When Ba2 La1 O6 Ru1 [P-1, #2] (4 GPa) is calculated with DFT (PBEsol) (remark: not the ground state), the highest spin magnetic moment among all atomic sites is 1.650 μB. In the lab, Ba2 La1 O6 Ru1 (P-1) at ambient pressure shows an ordered moment of 1.96 μB (powder, for Ru, neutron diffraction). We ran DFT (PBEsol) on Cu1 Fr2 I6 Mo1 [Fm-3m, #225] (1 GPa) (remark: not the ground state) and found that its highest spin magnetic moment among all atomic sites is 2.357 μB.